According to r2SCAN meta-GGA, Y2RhPt3In2 (space group P3m1) has a shear modulus μ of 42.5 GPa, a Young's modulus of elasticity of 115 GPa, a Poisson's ratio σ of 0.36, a mass per unit volume of 11.4 g/cc, a bulk modulus of 132 GPa and an A^U of 0.09. According to r2SCAN meta-GGA, SrNb5Se8 (strontium niobium selenide) (space group C2/m) has a shear modulus μ of 45.6 GPa, a Young's modulus of elasticity of 116 GPa, a Poisson's ratio σ of 0.27, a mass per unit volume of 6.68 g/cc, a bulk modulus of 84.0 GPa and an A^U of 0.43. According to r2SCAN meta-GGA, Ca2La3Sb3O14 (space group R-3m) has a shear modulus μ of 84.5 GPa, a Young's modulus of elasticity of 214 GPa, a Poisson's ratio σ of 0.27, a mass per unit volume of 5.90 g/cc, a bulk modulus of 153 GPa and an A^U of 0.12. According to r2SCAN meta-GGA, Ti2CuGa3 (space group Cm) has a shear modulus μ of 77.0 GPa, a Young's modulus of elasticity of 192 GPa, a Poisson's ratio σ of 0.25, a mass per unit volume of 6.86 g/cc, a bulk modulus of 126 GPa and an A^U of 0.29. According to r2SCAN meta-GGA, intermetallic HfTiRh2Bi2 (space group Pm) has a shear modulus μ of 50.4 GPa, a Young's modulus of elasticity of 135 GPa, a Poisson's ratio σ of 0.34, a mass per unit volume of 11.2 g/cc, a bulk modulus of 137 GPa and an A^U of 0.01. According to r²SCAN+rVV10, AcBrCl2 (space group Pm) has a shear modulus μ of 16.6 GPa, a Young's modulus of elasticity of 42.4 GPa, a Poisson's ratio σ of 0.28, a mass per unit volume of 5.23 g/cc, a bulk modulus of 30.7 GPa and an A^U of 0.71. According to r2SCAN meta-GGA, NiIrSi (nickel iridium silicide) (space group F-43m) has a shear modulus μ of 87.7 GPa, a Young's modulus of elasticity of 234 GPa, a Poisson's ratio σ of 0.33, a mass per unit volume of 11.5 g/cc, a bulk modulus of 233 GPa and an A^U of 0.23. According to r2SCAN meta-GGA, Zn2Si2SbAs3 (space group C2) has a shear modulus μ of 44.3 GPa, a Young's modulus of elasticity of 110 GPa, a Poisson's ratio σ of 0.24, a mass per unit volume of 4.84 g/cc, a bulk modulus of 70.8 GPa and an A^U of 0.49. At the r2SCAN meta-GGA level, intermetallic SrMgCu4 (space group F-43m) shows a shear modulus μ of 21.2 GPa, a Young's modulus of elasticity of 58.1 GPa, a Poisson's ratio σ of 0.37, a mass per unit volume of 6.13 g/cc, a bulk modulus of 74.1 GPa and an A^U of 0.01. According to r2SCAN meta-GGA, intermetallic BaPd4Al8 (space group I4/mmm) has a shear modulus μ of 67.1 GPa, a Young's modulus of elasticity of 168 GPa, a Poisson's ratio σ of 0.25, a mass per unit volume of 5.86 g/cc, a bulk modulus of 112 GPa and an A^U of 0.24. According to r²SCAN+rVV10, Y2FeB (yttrium iron boride) (space group R3m) has a shear modulus μ of 21.0 GPa, a Young's modulus of elasticity of 56.4 GPa, a Poisson's ratio σ of 0.34, a mass per unit volume of 5.00 g/cc, a bulk modulus of 59.3 GPa and an A^U of 2.1. According to r2SCAN meta-GGA, Ba6Ag5Ge (space group Immm) has a shear modulus μ of 12.8 GPa, a Young's modulus of elasticity of 33.1 GPa, a Poisson's ratio σ of 0.29, a mass per unit volume of 5.87 g/cc, a bulk modulus of 26.5 GPa and an A^U of 0.11. According to r²SCAN+U, MgCrP4O12 (space group C2/c) has a shear modulus μ of 38.9 GPa, a Young's modulus of elasticity of 97.9 GPa, a Poisson's ratio σ of 0.26, a mass per unit volume of 2.99 g/cc, a bulk modulus of 65.0 GPa and an A^U of 0.87. According to r2SCAN meta-GGA, intermetallic Y3Rh2PtZn3 (space group P-62m) has a shear modulus μ of 33.5 GPa, a Young's modulus of elasticity of 91.3 GPa, a Poisson's ratio σ of 0.36, a mass per unit volume of 8.39 g/cc, a bulk modulus of 109 GPa and an A^U of 0.57. According to r2SCAN meta-GGA, Sr4CaYCu4Ga2O14 (space group C2) has a shear modulus μ of 63.2 GPa, a Young's modulus of elasticity of 162 GPa, a Poisson's ratio σ of 0.29, a mass per unit volume of 5.48 g/cc, a bulk modulus of 125 GPa and an A^U of 0.13. At the r2SCAN meta-GGA level, Rb2Mo3O10 (dirubidium trimolybdate) (space group C2/c) shows a shear modulus μ of 9.7 GPa, a Young's modulus of elasticity of 25.4 GPa, a Poisson's ratio σ of 0.32, a mass per unit volume of 3.88 g/cc, a bulk modulus of 22.2 GPa and an A^U of 1.4. At the r2SCAN meta-GGA level, BaCu5ZnP2 (barium copper zinc phosphide) (space group P4/mmm) shows a shear modulus μ of 35.7 GPa, a Young's modulus of elasticity of 93.9 GPa, a Poisson's ratio σ of 0.32, a mass per unit volume of 6.64 g/cc, a bulk modulus of 84.8 GPa and an A^U of 2.2. At the r2SCAN meta-GGA level, Co3MnS4 (space group P-43m) shows a shear modulus μ of 27.6 GPa, a Young's modulus of elasticity of 67.1 GPa, a Poisson's ratio σ of 0.21, a mass per unit volume of 3.87 g/cc, a bulk modulus of 39.1 GPa and an A^U of 0.04. In the lab, NiCr2O4 (I41/amd) shows a bulk modulus of 183 GPa (powder, 300 K, synchrotron XRD in helium-loaded diamond-anvil cell). In the lab, NiCr2O4 (spinel, Fd-3m) shows a density of 5.27 g/cm³. At the r²SCAN+U level, NiCr2O4 (nickel(II) chromite) (space group Ima2) shows a shear modulus μ of 64.8 GPa, a Young's modulus of elasticity of 175 GPa, a Poisson's ratio σ of 0.35, a mass per unit volume of 5.21 g/cc, a bulk modulus of 189 GPa and an A^U of 0.48. At the r2SCAN meta-GGA level, SrIrO4 (strontium iridium oxide) (space group Cmc21) shows a shear modulus μ of 46.5 GPa, a Young's modulus of elasticity of 123 GPa, a Poisson's ratio σ of 0.32, a mass per unit volume of 7.19 g/cc, a bulk modulus of 101 GPa and an A^U of 3.2. At the r2SCAN meta-GGA level, SrCu2Ge (strontium copper germanide) (space group P63/mmc) shows a shear modulus μ of 31.9 GPa, a Young's modulus of elasticity of 82.1 GPa, a Poisson's ratio σ of 0.28, a mass per unit volume of 5.88 g/cc, a bulk modulus of 60.5 GPa and an A^U of 2.4. At the r²SCAN+rVV10 level, La2PTe (space group R-3m) shows a shear modulus μ of 38.5 GPa, a Young's modulus of elasticity of 97.2 GPa, a Poisson's ratio σ of 0.26, a mass per unit volume of 5.94 g/cc, a bulk modulus of 68.7 GPa and an A^U of 1.5. At the r2SCAN meta-GGA level, intermetallic Ca2Ir2ZnAl3 (space group Cm) shows a shear modulus μ of 34.6 GPa, a Young's modulus of elasticity of 86.8 GPa, a Poisson's ratio σ of 0.25, a mass per unit volume of 6.37 g/cc, a bulk modulus of 56.5 GPa and an A^U of 0.88. At the r²SCAN+rVV10 level, C10H12O4S (space group P21) shows a shear modulus μ of 6.5 GPa, a Young's modulus of elasticity of 16.4 GPa, a Poisson's ratio σ of 0.27, a mass per unit volume of 1.50 g/cc, a bulk modulus of 11.7 GPa and an A^U of 1.2.